ordered GaP0.5Sb0.5 (R3m); DFT-LDA; volume: 23.6 Å3/atom
MnFeCo6Si8 (R3); SevenNet-l3i5 (machine-learned potential); volume: 11.0 Å3/atom
As2S3 (R-3m); PBE+D3(BJ); volume: 19.8 Å3/atom; vs observed: As2S3 (P21/c): volume 23.14 Å³/atom (diffraction)
ordered CuCl0.5Br0.5 (P3m1), -0.8% (0001) biaxial strain; DFT (PBE); volume: 21.7 Å3/atom
Cr3Si-type Ta3Si, uniaxial [110] strain of +1.5%; DFT (PBE); volume: 16.9 Å3/atom
HgCd3S3Se (P3m1); DFT (r2SCAN); volume: 26.5 Å3/atom
Cu2NF (P-4m2), +1.2% uniaxial strain along [110]; DFT (PBE); volume: 12.1 Å3/atom
hcp Ag; DFT (r2SCAN); volume: 17.3 Å3/atom; vs observed: volume 17.81 Å³/atom (diffraction)
KAg3Se2 (C2/m), +1.6% (010) biaxial strain; DFT (PBEsol); volume: 23.6 Å3/atom; vs observed: unstrained KAg3Se2 (C2/m): volume 23.98 Å³/atom (diffraction)
Ni2GeSi2 (I4/mmm); DFT (PBEsol); volume: 13.7 Å3/atom
ZnO (F-43m), -4.5% (110) biaxial strain; WC; volume: 11.2 Å3/atom; vs observed: unstrained ZnO (P63mc): volume 11.90 Å³/atom (293 K, diffraction)
TiMo (R-3m); WC; volume: 15.8 Å3/atom
BAlAs2 (P-3m1); optB88-vdW; volume: 16.3 Å3/atom
RuNiAl2 (P4/mmm), -1% biaxial strain in the (110) plane; DFT (PBEsol); volume: 12.3 Å3/atom
ordered Ga0.5Al0.5Sb (Cm); PET-MAD-S 1.6 (machine-learned potential); volume: 29.2 Å3/atom
stumpflite (PtSb), +1% (0001) biaxial strain; PET-OMAD-S (machine-learned potential); volume: 20.8 Å3/atom; vs observed: unstrained PtSb (P63/mmc): volume 20.20 Å³/atom (diffraction)